DFT results

PW91 predicts that a sheet of Ge2WCrTe6 (+1.2% biaxial strain in its plane) (remark: doubtful) has a work function φ of 4.58 eV.
PET-OMat-S (machine-learned potential) predicts that Pd4GeSi3 [R3] (remark: without LO-TO splitting) has a highest optical phonon frequency at Γ of 256 cm^-1.
SevenNet-l3i5 (machine-learned potential) gives orthorhombic Ga$_{3}$PAs$_{2}$ [Imm2] a V/N of 22.6 Å3/atom.
PBEsol gives SrCaPbTiO6 [I-4] (-0.75% biaxial strain in the (001) plane) an energy difference ΔE with respect to the unstrained lattice of 1.145 meV/atom and an average in-plane stress (σ$_{xx}$ + σ$_{yy}$)/2 (tensile > 0) of -1.937 GPa.
LAK predicts that rock-salt ZrN has a calculated energy band gap of 0.00 eV. As measured, it has a band gap of 0 eV (a metal, no gap).
r2SCAN predicts that orthorhombic HfZrNb$_{2}$N$_{4}$ [Pmm2] (+2% biaxial strain parallel to (001)) has a cell parameter a of 3.124 Å, a unit-cell parameter b of 5.625 Å, a cell parameter along the c axis of 5.249 Å, a ρ$_{calc}$ of 9.210 g/cm³, a mean nearest-neighbor separation of 2.241 Å and a minimum distance from Nb to its nearest neighbors of 2.247 Å.
PBEsol predicts that an ultrathin sheet of PbSe (remark: without LO-TO splitting) has a highest optical phonon frequency at Γ of 171 cm^-1.
PET-OMat-S (machine-learned potential) predicts that Pt2NCl [P-4m2] has a V/N of 15.8 Å3/atom.
PBEsol predicts that ScGaAl2N4 [Pm] has a bulk modulus K of 180 GPa.
PBE gives tetragonal SrRuO$_{3}$ [I4/mcm] (remark: doubtful: it includes the strain energy of another functional's geometry) a relative total energy (Pnma phase taken as zero) of -11.40 meV/atom.
PET-MAD-S 1.6 (machine-learned potential) predicts that Hf2N [P42/mnm] (+2.25% biaxial strain in the (001) plane, other dimensions held) has an energy difference ΔE with respect to the unstrained lattice of 20.54 meV/atom and an average in-plane stress (σ$_{xx}$ + σ$_{yy}$)/2 (tensile > 0) of 9.008 GPa.
rev-vdW-DF2 predicts that rhombohedral TaW$_{6}$Mo [R-3m] has a mean density of states in a window of roughly ±0.2 eV centred on E$_{F}$ of 0.400 states/eV per atom.
PET-OMat-S (machine-learned potential) gives MnFeNi [I4mm] (+1.5% biaxial strain in the (001) plane) a V/N of 11.4 Å3/atom.
PET-OMat-S (machine-learned potential) predicts that an ultrathin sheet of GeSe has a min. optical phonon freq. at Γ (imag. as negative) of 68.54 cm^-1.
LDA predicts that rhombohedral GeTe (-2.4% biaxial strain parallel to (0001), zero out-of-plane strain) (remark: without LO-TO splitting) has a highest optical phonon frequency at Γ of 139 cm^-1. In the lab, unstrained GeTe (rhombohedral, R3m) shows a highest zone-centre phonon of 122 cm⁻¹ (A1 mode, Raman).
PBE predicts that tetragonal InNaO [P4/mmm] has a formation enthalpy of -0.93 eV/atom.